First-principles data

| Crystal | Space group | Case | Theory | Remark | Result | lab value |
|---|---|---|---|---|---|---|
| SnSi2Ge3 | Cc | - | DFT (PBE) | - | volume 24.3 Å³ per atom | - |
| InP$_{3}$ | R$\bar{3}$m, No. 166 | - | LAK | doubtful | density of states within about 0.2 eV of the Fermi level 0.066 states/eV per atom | - |
| Ag$_{3}$Cu$_{3}$SnSb | Pmm2, No. 25 | - | revTPSS | - | theoretical band gap 0.00 eV | - |
| wurtzite ZnSe | P63mc | +2% biaxial strain in the (0001) plane | DFT (PBE) | - | strain normal to the (0001) plane -1.085 % | - |
| ZrTaC2 | R-3m | +1.2% uniaxial strain along [0001] | rev-vdW-DF2 | - | volume 11.9 Å³ per atom | - |
| ScAlO$_{3}$ | R3, No. 146 | - | DFT (PBEsol) | - | hole mass (harmonic mean over directions) 1.232 m_e | - |
| Al$_{3}$GaSb$_{2}$As$_{2}$ | Cmm2, No. 35 | +1.2% biaxial strain parallel to (001) | DFT-LDA | - | electron effective mass 0.12 electron masses | - |
| Ti$_{8}$Si$_{5}$Ge$_{3}$ | Pm, No. 6 | +1% strain applied along the [010] axis | LAK | - | density of states within about 0.4 eV of the Fermi level 0.636 states/eV per atom | - |
| IrPt2CuAl2 | P-4m2 | - | revPBE | - | formation energy -0.28 eV per atom | - |
| litharge (PbO) | - | +2.25% biaxial strain parallel to (001) | PBE0@PBE | - | theoretical band gap 2.89 eV | unstrained PbO (tetragonal alpha-PbO, P4/nmm): band gap 1.9 eV (optical measurement) |
| NbCoAl$_{10}$ | R$\bar{3}$, No. 148 | - | PET-OMat-S (machine-learned potential) | - | elastic constant C44 60.16 GPa | - |
| cubic Pb2ScNbO6 | Fm-3m | - | DFT (PBE) | - | formation energy -2.25 eV per atom | - |
| I₆LiSbTl₂ | Fm3̄m, No. 225 | - | PET-OMat-S (machine-learned potential) | - | formation energy -0.69 eV per atom | - |
| AuSbS2 | P3m1 | at 2 GPa | MS2 | - | theoretical band gap 0.31 eV | - |
| SnSi4C5 | P3m1 | - | HSE06@PBE | - | theoretical band gap 1.81 eV | - |
| WMoSe4 | P-6m2 | - | PET-OMat-S+D3(BJ) (machine-learned potential) | without LO-TO splitting | highest zone-center phonon 347 cm⁻¹ | - |
| kyanite (Al$_{2}$SiO$_{5}$) | - | uniaxial [001] strain of +3%, laterally clamped | SCAN | - | theoretical smallest direct gap 6.332 eV | unstrained Al2SiO5 (kyanite, P-1): band gap 9.4 eV (300 K, normal-incidence specular reflectance) |
| PbSnS$_{2}$ | R$\bar{3}$m, No. 166 | - | DFT (PBEsol) | - | lattice constant a 4.116 Å; lattice constant c 20.18 Å; density 6.562 g/cm³; mean distance to the nearest neighbour 2.895 Å | PbSnS2 (teallite, Pnma): density 6.36 g/cm³ (measured specific gravity) |
| InGa$_{3}$TeSe$_{3}$ | P3m1, No. 156 | - | PBE+D3(BJ) | - | lowest optical phonon at the zone centre (negative if imaginary) 19.65 cm⁻¹ | - |
| Mo$_{2}$S$_{3}$Se | P$\bar{3}$m1, No. 164 | P$\bar{3}$m1 configuration, 20% heteroatomic pairs | PBE+D3(BJ) | - | theoretical band gap 0.41 eV | Mo2S3Se (alloy, P63/mmc): optical gap 1.79 eV (1 layer, photoluminescence) |
| rutile SnO$_{2}$ | - | -0.75% biaxial strain parallel to (110) | r2SCAN meta-GGA | - | strain normal to the (110) plane 0.294 % | - |
| Cu$_{2}$InGaO$_{4}$ | P2/m, No. 10 | - | revPBE | doubtful: it includes the strain energy of another functional's geometry | formation energy -1.07 eV per atom | - |
| Ta$_{3}$Ge$_{4}$Si$_{2}$ | C2, No. 5 | strained +0.75% in shear between [010] and [001] | optB86b-vdW | - | theoretical band gap 0.00 eV | - |
| W$_{3}$S$_{5}$Se | - | two-dimensional crystal | TPSS | doubtful | ionization energy 5.47 eV | - |